Formula	Symmetry	Case	expt.	Method	Remark	Result
ordered Ti₂MnRh₂AuAl₁.₅Ga₀.₅	Fmm2	-	-	HSE06	-	average volume per atom 14 Å³/atom
CdZn4SSe4	I-4m2	(100) surface, 6.0 Å film	-	HSE06	-	electron affinity 3.5 eV
Mg5Se4Te	I-4m2	(100) surface, 6.4 Å film	-	HSE06	-	electron affinity 3.0 eV
In₃P₂As	P1	Si_P defect (site 1 of 3), 1 out of 12	-	optB88-vdW	doubtful: it includes the strain energy of another functional's geometry	ΔE_sub 1.5 eV
Sc₂FeRuCo₄C₂	I4/mmm	-	-	r2SCAN	-	magnetization M 0.4 μ_B/atom
TiCo₃Al₂	Cmmm	-	-	r2SCAN	-	density of states within about 0.4 eV of the Fermi energy 0.370 states/eV per atom; spin polarisation near the Fermi level 56.29 %; maximum local spin moment 0.677 μ_B
Eu₂H₃Br	P3̄m1	-	-	PBEsol+SOC	doubtful	maximum local spin moment 6.587 μ_B; maximum on-site orbital magnetic moment (absolute value) 0.118 μ_B
HfGa₃	Fmmm	-	-	LDA	-	density of states within about 0.4 eV of the Fermi energy 0.276 states/eV per atom
CaRhN	P4₂/mmc	Ga_Rh defect, 1 out of 8	-	AM05	-	density of states within about 0.4 eV of the Fermi energy 0.446 states/eV per atom
In2Al4As3Sb3	P3m1	Sn substituting for Sb (site 3 of 3), 1 in 12	-	r2SCAN	-	length of lattice vector a 4.271 Å; c-axis lattice parameter 21.17 Å; ⟨d_NN⟩ (dopant site, 4-fold coordination) 2.709 Å; relative change in volume per atom -0.175 %
Mg3La3Ir2Au	P31m	neutral Mg interstitial, 27-atom cell, from the pure elements	-	rVV10	doubtful: it includes the strain energy of another functional's geometry	E_form 3.5 eV
NbCoGe(100) slab	Pnma	slab thickness = 9.4 Å	-	LDA	doubtful: it includes the strain energy of another functional's geometry	surface energy per unit area 3.0 J/m2
YInO₃ (yttrium indium oxide)	Pnma	(001)-oriented surface, slab thickness = 5.5 Å	-	r²SCAN+D3(BJ)	-	surface energy per unit area 1.6 J/m2
KLa₂TaO₆	R3	neutral V_O defect (4-fold site), 30 atoms/cell	-	r2SCAN	-	mean outward relaxation of the nearest neighbours around the defect 0.016 Å; displacement d_max of the most displaced host atom 0.127 Å
ordered ZrW₀.₅Mo₀.₅Cr	C2/m	-	-	LDA	-	calculated VBM–CBM gap 0.0 eV
CaAl₂S₂Se₂	Cccm	neutral Alᵢ defect, 56 atoms/cell	-	GW (G0W0@r²SCAN)	-	calculated widest band gap in the vicinity of the Fermi level 2.127 eV; calculated gap between the highest occupied and lowest unoccupied levels 1.865 eV
ordered Hf₀.₅Ti₀.₅MoN	Pm	neutral Mo_Hf defect, 24-atom supercell, referenced to the pure elements	-	PET-MAD-S 1.6 (machine-learned potential)	-	E_form 1.6 eV
SrPd₂GaSi	P4/nmm	-	-	PBEsol	-	density of states within about 0.4 eV of the Fermi energy 0.552 states/eV per atom
delafossite ScCuO₂	R3̄m	Cr_Sc defect, 1 out of 7	undoped ScCuO2 (3-layer polytype, R-3m): optical gap = 3.88 eV (powder, UV-vis absorption spectra)	r²SCAN+rVV10	-	calculated widest band gap in the vicinity of the Fermi level 2.339 eV; calculated gap between the highest occupied and lowest unoccupied levels 2.339 eV
Ba₄ScNb₃O₁₂	Im3̄m	neutral V_Nb defect, 40-atom supercell, referenced to the pure elements	-	r²SCAN+D3(BJ)-ATM	-	E_form 6.2 eV
ordered InSe₀.₅S₀.₅	P6₃mc	two-dimensional crystal, 4-layer slab	-	HSE06+D3	-	electron affinity 4.3 eV
CdHg₂SeTe₂	I4̄m2	Sb_Te defect, 1 out of 10	-	HSE06	-	calculated widest band gap in the vicinity of the Fermi level 0.238 eV; calculated gap between the highest occupied and lowest unoccupied levels 0.000 eV
MgHf2Ir3	P4/mmm	(101) surface, 15.0 Å film	-	MS0	-	workfunction 3.6 eV
BaAs₃(010) slab	P2₁/c	slab thickness = 11.7 Å	-	PBEsol	-	surface energy per unit area 0.5 J/m2